formula & space group & experimental value & theory & result \\
\hline
CuIrSc2 & Immm & - & r²SCAN & a 4.559 Å; b-axis length 4.563 Å; cell length c 6.431 Å; ρ 8.582 g/cm3; ⟨dNN⟩ 2.789 Å; mean Cu–neighbor distance (8 nearest neighbors) 2.790 Å \\
CsCl-type iron monosilicide & - & bulk modulus 225 GPa (powder, experimental equation of state to 67 GPa) & GGA-PBEsol & bulk modulus K 260 GPa \\